Calculated properties

| formula | symmetry | case | theory | remark | result | observed |
|---|---|---|---|---|---|---|
| Ir (iridium) | - | - | HSE06 | - | calculated band gap 0.0 eV | band gap 0 eV (a metal, no gap) |
| Y4SnPTe2 | P2/m, #10 | neutral tin vacancy (V_Sn), 32-site supercell, all Δμ = 0 relative to the elemental phases | r²SCAN+SOC | doubtful: it includes the strain energy of another functional's geometry | formation energy 2.6 eV | - |
| Co2Ga3 | P-3m1, #164 | - | PBEsol | - | density of states within about 0.4 eV of the Fermi level 0.774 states/eV per atom; shear modulus (Hill average) 75.34 GPa; Young's modulus (Hill average) 194.8 GPa; elastic constant C11 256.6 GPa; elastic constant C12 116.1 GPa; elastic constant C13 84.22 GPa | - |
| Mg3HgZn2Te6 | P3m1, #156 | thallium incorporated on the mercury sublattice (Tl_Hg), site fraction 1/4 | PBEsol+D3(BJ) | doubtful: the moment doesn't fit the electron count, so bands are partly filled on this k-mesh | net spin moment of the cell 0.681 μB; largest spin moment on one atom 0.125 μB | - |
| CaNi2O5 | Pmmn, #59 | - | r2SCAN | - | density of states within about 0.4 eV of the Fermi level 0.236 states/eV per atom; spin polarisation near the Fermi level 25.34 %; largest spin moment on one atom 0.843 μB | - |
| (101) Zr3Fe2Rh surface | P4/mmm, #123 | 12.0 Å thick layer | vdW-DF-cx | - | density of states within about 0.2 eV of the Fermi level 0.915 states/eV per atom; spin polarisation near the Fermi level -0.67 %; largest spin moment on one atom 2.558 μB | - |
| KHSeO3 (potassium biselenite) | P-1, #2 | (110) surface, 10.0 Å thick layer | TASK | - | electron affinity 0.9 eV | - |
| SiSbTe3 | R-3, #148 | atomically thin sheet, 4-layer-thick film | LDA | - | electron affinity 4.4 eV | - |
| La2Ni9Si | Cmmm, #65 | - | PBEsol | - | density of states within about 0.4 eV of the Fermi level 0.937 states/eV per atom | - |
| (10-10) Mn3Ga surface | P6_3/mmc, #194 | 4.4 Å thick layer | PBEsol | not the ground state; doubtful | work function 4.8 eV | - |
| B4AlSb2PAs2 | Imm2, #44 | - | PBEsol | - | energy of mixing from B4AlP3As2 and B4AlSb3As2 in the Imm2 structure 5.843 meV/atom | - |
| SrCaCo4N4 | I422, #97 | - | PBEsol | - | volume 14 Å³/atom | - |